DFT results

When tetragonal Rh5GaP [#123] is calculated with r2SCAN+rVV10, the electronic DOS in a window of about ±0.2 eV centered on the Fermi energy is 0.673 states/eV per atom.
We ran MACE-MPA-0 (machine-learned potential) on rhombohedral WFeCo4Al2 [#166] and found that its compression modulus is 238 GPa.
In experiments on KAuPSe3 (C2/m), a = 12.289, b = 7.21, c = 8.107 Å (single crystal, 298 K, single-crystal X-ray diffraction, on the paper's own axes). We ran DFT-HSE06 on monoclinic KAuPSe3 [#12] (+1.2% uniaxial deformation along [100]) and found that its a is 12.65 Å, its b lattice parameter is 7.357 Å, its c-axis length is 8.181 Å, its theoretical density is 4.827 g/cm3, its average nearest-neighbor distance is 2.436 Å and its shortest Se–X distance (X in the first shell) is 2.134 Å.
When unstrained BN (F-43m) is measured, the volume is 5.91 Å³/atom (diffraction). We ran r2SCAN+rVV10 on hexagonal BN (boron nitride) [#187] (+1% uniaxial deformation along [1-100]) and found that its mean atomic volume is 9 Å^3/atom.
When MgFeIrSn [F-43m] is calculated with PBEsol+DMFT, the calculated energy gap is 0.0 eV.
We ran SevenNet-0 (machine-learned potential) on trigonal CrMo4Ni [#156] and found that its formation enthalpy is 0.1 eV/atom.
When Pd4Cu [I4/m] is calculated with DFT-PBEsol, the mean atomic volume is 14 Å^3/atom.
We ran DFT-HSE06 on Ni3In [P63/mmc] (-1.6% uniaxial strain along [0001]) (remark: doubtful) and found that its mean atomic volume is 13 Å^3/atom.
We ran PET-OMat-S (machine-learned potential) on trigonal Al4P2AsSb [#156] (remark: without LO-TO splitting) and found that its highest phonon wavenumber at q = 0 (without LO–TO splitting) is 421 cm^-1.
When tetragonal PuAsTe [#129] is calculated with SevenNet-l3i5 (machine-learned potential) (remark: doubtful: it relaxed to a cell whose proportions differ from the given one's by over 8%), the mean atomic volume is 27 Å^3/atom.
We ran DFT-r2SCAN on Pb7SSe4Te2 [R-3m] and found that its formation enthalpy is -0.6 eV/atom.
We ran rMS-RPBEl on AlGeTe3 [P-31m] and found that its hole eff. mass (directional harmonic avg.) is 0.311 m₀.
When tetragonal BaPdBN [#129] is calculated with DFT (LDA) (remark: doubtful: it includes the strain energy of another functional's geometry), the formation enthalpy is -0.9 eV/atom.
We ran MACE-MPA-0 (machine-learned potential) on Pd2AgSn [P4/mmm] and found that its elastic stiffness coefficient c44 is 44.96 GPa, its Poisson's ratio (Hill) is 0.363, its longitudinal acoustic velocity (polycrystalline average) is 3.838 km s⁻¹, its polycrystalline transverse sound velocity is 1.780 km s⁻¹ and its Debye temperature derived from elastic moduli is 230.7 K.
When NaCrSe2 [R-3m] is calculated with OFR2, the formation enthalpy is -0.9 eV/atom.
When rhombohedral SnGe3S2Te2 [#166] is calculated with MACE-MPA-0 (machine-learned potential), the mean atomic volume is 25 Å^3/atom.
When tetragonal O (oxygen) [#136] (P = 6 GPa) is calculated with HSE06+D3, the largest on-site spin moment is 0.830 μB and the median optical excitation energy is 17.46 eV.
When monoclinic InSbF6 [#12] (+1.5% uniaxial deformation along [100]) is calculated with DFT-PBEsol, the calculated direct band gap is 3.337 eV.
We ran PET-OMAD-S (machine-learned potential) on trigonal In2GaAlN4 [#156] and found that its mean atomic volume is 13 Å^3/atom.
Experiment gives FePt3 (isoferroplatinum, Pm-3m) a density of 18.42 g/cm³ (calculated from X-ray cell). We ran DFT-PBEsol on tetragonal FePt3 [#123] and found that its a is 3.866 Å, its c-axis length is 3.825 Å, its theoretical density is 18.62 g/cm3 and its average nearest-neighbor distance is 2.719 Å.
We ran PET-MAD-S 1.6 (machine-learned potential) on orthorhombic Y8C2BiPb3 [#38] (biaxially strained by +1.6% in the (001) plane, cell otherwise fixed) and found that its strain energy per atom is 6.876 meV per atom and its mean in-plane normal stress in the tension-positive convention is 2.520 GPa.
We ran DFT-r2SCAN on monoclinic Ba2SbTaO6 [#12] and found that its mean atomic volume is 15 Å^3/atom.
When trigonal Gd2CN2O2 [#164] (under biaxial strain of -0.75% in the (0001) plane) is calculated with PET-OMat-S (machine-learned potential), the strain energy per atom is 0.973 meV per atom and the mean in-plane normal stress in the tension-positive convention is -1.437 GPa.
Experiment gives unstrained GeSe2 (amorphous) an optical gap of 2.2 eV (optical absorption). We ran DD-r2SCANH on tetragonal GeSe2 (germanium diselenide) [#122] (under biaxial strain of +1.6% in the (001) plane) and found that its calculated energy gap is 3.0 eV.